manganese iron boride (Mn₂FeB₂) [P4/mbm, no. 127]
functional: r2SCAN meta-GGA
remark: doubtful; without LO-TO splitting
maximum zone-center phonon frequency (no LO-TO splitting): 702 cm^-1

Sc₃Pt₂Au intermetallic [P4/mmm, no. 123], point defect V_Pt×, 24-atom supercell, referenced to the pure elements
functional: MACE-MPA-0 (machine-learned potential)
defect formation enthalpy ΔHf: 2.5 eV

ordered SnS₁.₆Se₀.₄ [P3̄m1, no. 164]
functional: HSE06+D3(BJ)
calculated max. energy gap near EF: 1.586 eV
calculated energy separation between the highest filled and lowest empty states: 1.586 eV
experiment: SnS1.6Se0.4 (alloy, P-3m1): band gap = 1.9 eV (300 K, piezoreflectance)

post-perovskite magnesium metagermanate [Cmcm, no. 63], (110) surface plane, 8.1 Å thick film
functional: HSE06 hybrid DFT
ionization potential: 7.1 eV

Y₂Sc₄AlIn₃N₁₀ [C2, no. 5]
functional: GGA-PBEsol
formation energy per atom: -1.2 eV/atom

magnesium lanthanum copper silicide (MgLa₂Cu₄Si₃) [C222, no. 21]
functional: r2SCAN meta-GGA
near-Fermi-level density of states (DOS, window half-width ≈ 0.4 eV): 0.432 states/eV per atom

barium palladium indium germanide (BaPd₂InGe) [P4/nmm, no. 129]
functional: PET-OMAD-S (machine-learned potential)
elastic constant C44: 24.21 GPa
νH: 0.374
longitudinal acoustic velocity (polycrystalline average): 3.607 km s⁻¹
polycrystalline transverse sound velocity: 1.617 km s⁻¹
Debye temperature ΘD from the average sound velocity: 194.1 K

In2AlN2P [C2]
functional: SevenNet-l3i5 (machine-learned potential)
average volume per atom: 17 Å³/atom

HfTiZr₈In₂ intermetallic [C2/m, no. 12]
functional: GGA-PBEsol
longitudinal acoustic velocity (polycrystalline average): 4.457 km s⁻¹
polycrystalline transverse sound velocity: 2.194 km s⁻¹
Debye temperature ΘD from the average sound velocity: 264.3 K

platinous sulfide (PtS) [P4₂/mmc, no. 131], point defect Na_Pt, 1/16 substitution
functional: GGA-PBEsol
substitution energy E_sub: 0.2 eV

Sc₄SbTeSe₂ [P2/m, no. 10]
functional: r2SCAN meta-GGA
average distance from Se to its 6 nearest neighbors: 2.742 Å

TlGeVCl₆ [P312, no. 149], neutral interstitial vanadium, 27-atom supercell
functional: r2SCAN+rVV10
total magnetization of the cell: 11 μ_B
maximum local spin moment: 2.442 μ_B

distrontium diphosphate (Sr₂P₂O₇) [C2/m, no. 12], (110) surface plane, 17.0 Å thick film
functional: HSE12s
calculated minimum vertical band gap: 5.918 eV

magnesium copper oxide (MgCu₅O₈) [I4̄m2, no. 119]
functional: HSE06 hybrid DFT
remark: not the ground state; doubtful
maximum local spin moment: 1.001 μ_B

MoIr₂Co intermetallic [I4/mmm, no. 139]
functional: vdW-DF-cx
near-Fermi-level density of states (DOS, window half-width ≈ 0.2 eV): 0.991 states/eV per atom
mean Fermi velocity ⟨vF⟩: 3.525 10⁵ m/s
spin polarization around the Fermi energy: -9.59 %
maximum local spin moment: 0.971 μ_B

La₃Rh₂CuIn₃ intermetallic [P6̄2m, no. 189]
functional: GGA-PBEsol
remark: without LO-TO splitting
maximum zone-center phonon frequency (no LO-TO splitting): 174 cm^-1

La₂Pd₂SiAs [P6̄m2, no. 187]
functional: GGA-PBEsol
formation energy per atom: -1.1 eV/atom

magnesium beryllium carbide (MgBe₇C₄) [P4̄3m, no. 215]
functional: SG4
remark: doubtful
average ε∞: 7.355
n_avg (long-wavelength limit, mean over directions): 2.712

W3MoSeTe7 [P3m1], neutral Se-on-W antisite (site 1 of 3), 36-atom cell, from the pure elements
functional: r2SCAN+rVV10
defect formation enthalpy ΔHf: 3.0 eV

scandium vanadium rhodium boride (Sc₂VRh₅B₂) [P4/mbm, no. 127], point defect Sc_Rh× (14-fold site), 40-atom supercell
functional: HSE06 hybrid DFT
near-Fermi-level density of states (DOS, window half-width ≈ 0.4 eV): 0.193 states/eV per atom
spin polarization around the Fermi energy: 17.21 %
total magnetization of the cell: 7.112 μ_B
maximum local spin moment: 1.705 μ_B

calcium palladium antimonide (CaPd₂Sb) [Pnma, no. 62]
functional: DFT-LDA
near-Fermi-level density of states (DOS, window half-width ≈ 0.4 eV): 0.335 states/eV per atom

Y₃Co₂Sn₃ intermetallic [C2/m, no. 12], (010) surface plane, 10.8 Å thick film
functional: AM05
WF: 3.7 eV

MnNi₃Zn₂ intermetallic [P3̄m1, no. 164]
functional: GGA-PBEsol
near-Fermi-level density of states (DOS, window half-width ≈ 0.4 eV): 0.559 states/eV per atom
spin polarization around the Fermi energy: -17.78 %
maximum local spin moment: 3.254 μ_B

CuHfP2 [P4/nmm], (100) surface, 10.6 Å film
functional: GGA-PBEsol
near-Fermi-level density of states (DOS, window half-width ≈ 0.2 eV): 0.354 states/eV per atom

BaPt2Al2 [P4/nmm], (100) surface, 11.1 Å film
functional: GGA-PBEsol
near-Fermi-level density of states (DOS, window half-width ≈ 0.2 eV): 0.532 states/eV per atom

Y₃PdAl₅ intermetallic [P6̄2m, no. 189]
functional: MACE-MPA-0 (machine-learned potential)
average volume per atom: 21 Å³/atom

Pt₅Ni intermetallic, (010) film, ca. 12 Å thick, outermost platinum exchanged for palladium
functional: vdW-DF2
remark: doubtful
magnetic moment per atom: 0.2 μB/atom

MgZn2P2 [P-3m1], (11-20) surface, 9.8 Å film
functional: TASK
ionization potential: 4.7 eV

ferroelectric orthorhombic hafnium(IV) oxide, point defect Mg_Hf, 1/8 substitution
functional: HSE06 hybrid DFT
calculated max. energy gap near EF: 4.109 eV
calculated energy separation between the highest filled and lowest empty states: 1.395 eV
total magnetization of the cell: 2 μ_B
maximum local spin moment: 0.662 μ_B
experiment: HfO2 (phase not stated): band gap = 6.0 eV (gate dielectric)

NbW₂SSe₅ [Cm, no. 8]
functional: r2SCAN+D3(BJ)
ρ_calc: 7.981 g/cm3
average nearest-neighbor distance ⟨dNN⟩: 2.494 Å
lattice parameter along the a axis: 17.36 Å
lattice parameter b: 3.341 Å
c: 6.645 Å
∠(a, c) of the conventional cell: 106.7 deg

Pt2ZnGa2 [P4/mbm], (100) surface, 3.5 Å film
functional: HSE06 hybrid DFT
remark: doubtful
WF: 4.4 eV

Co₃Ga₂Al₂ intermetallic [R3̄m, no. 166]
functional: SOGGA
formation energy per atom: -0.4 eV/atom